Computed values

At the BLYP level, MoCo₂ [#227] (under uniaxial strain of +1.5% in the [001] direction, other dimensions fixed) shows a net magnetic moment μ of 0.46 Bohr magnetons per atom.
According to PET-OMAD-S (machine-learned potential), CuSiO₃ [#31] (2 GPa) has a volume of 11.6 A^3/atom. Measurements on CuSiO3 (R-3) at ambient pressure find a volume of 15.50 Å³/atom (diffraction).
According to PET-MAD-S 1.6 (machine-learned potential), W₂Mo₃N₅ [#187] ((0001) in-plane biaxial strain of -1.6%) has an E_strained − E_unstrained of 8.991 meV/atom and an average in-plane stress (tensile positive) of -9.451 GPa.
According to AM05, Rh₅B₄ [#194] (4 GPa) has a computed band gap of 0.00 eV.
According to ADP (force field), TaCu [#12] (uniaxial strain ∥ [100]: -0.5%) (remark: doubtful: it relaxed to a cell whose proportions differ from the given one's by over 8%) has a volume of 16.3 A^3/atom.
At the DFT (PBE) level, TaNbN₂ [#174] shows a formation enthalpy of -1.18 eV/atom.
At the PW91 level, NbTe₄ [#124] shows a volume of 30.1 A^3/atom. As measured, it has a volume of 28.88 Å³/atom (diffraction).
At the DFT (PBE) level, YGa2Al3N6 [P3m1] shows a volume of 12.2 A^3/atom.
According to RPBE, Cd5ZnSSe5 [Pm] (+2.4% uniaxial strain along [010]) has a volume of 29.1 A^3/atom.
At the DFT (PBE) level, Al₃P₂Sb [#156] shows a volume of 23.7 A^3/atom.
At the DFT (PBEsol) level, FeCo₃ [#123] ((001) in-plane biaxial strain of +2%) shows a volume of 10.8 A^3/atom.
At the DFT (PBEsol) level, Ni₂GaAl [#225] shows a formation enthalpy of -0.56 eV/atom.
At the DFT-LDA level, WMoO₆ [#123] (3 GPa) shows a near-Fermi-level density of states (DOS, window half-width ≈ 0.2 eV) of 0.077 states/eV per atom.
At the r2SCAN meta-GGA level, LiMnAlF₆ [#150] shows a net magnetic moment μ of 0.56 Bohr magnetons per atom.
According to LAK, ScPb₂TaO₆ [#25] (remark: doubtful) has a harmonic mean of the directional hole effective masses of 0.582 m0.
According to PBE+D3(BJ), Sb₈Te₃Se₉ [#6] (uniaxial strain ∥ [010]: -0.5%) has a longest center-to-vertex distance in the Te coordination polyhedron of 2.957 angstrom and a mean transverse normal strain of 0.170 %.
According to DFT-LDA, a two-dimensional (2D) nanosheet of HfZrSe₄ (εxx = +3%, other strain components zero, x ∥ shortest lattice vector) has an E_vac − E_VBM of 5.73 eV.
According to DFT (PBE), Sn₄SiGe₅ [#44] ((001) in-plane biaxial strain of -1.5%) has a near-Fermi-level density of states (DOS, window half-width ≈ 0.2 eV) of 0.104 states/eV per atom, an E_strained − E_unstrained of 3.504 meV/atom and an average in-plane stress (tensile positive) of -1.317 GPa.
According to GLLB-SC, Sn4S2SeTe [Pm] (-1.5% biaxial strain in the (001) plane) has a computed minimum vertical band gap of 0.973 eV.
At the DFT (PBEsol) level, Pb₂ZrSnO₆ [#25] ((010) in-plane biaxial strain of +3.6%) shows a harmonic mean of the directional hole effective masses of 0.633 m0 and an average in-plane stress (tensile positive) of 7.189 GPa.
At the GFN1-xTB (tight binding) level, ZrTi₃O₈ [#1] (remark: doubtful: it relaxed to a cell whose proportions differ from the given one's by over 8%) shows a computed minimum vertical band gap of 2.182 eV.
According to DFT (PBE), GaLu3O6 [Cm] has a me* of 0.40 m0.
According to SevenNet-0 (machine-learned potential), Sr₂PbTiO₆ [#87] has a volume of 13.7 A^3/atom.
According to non-SCC DFTB (tight binding), α-quartz SiO₂ [#152] (20 GPa) (remark: without LO-TO splitting) has a highest-frequency Γ mode without LO–TO splitting of 1175 cm^-1. In experiments on SiO2 (P3221) at ambient pressure, the highest zone-centre phonon is 1157 cm⁻¹ (1.5 K, infrared reflectivity fit).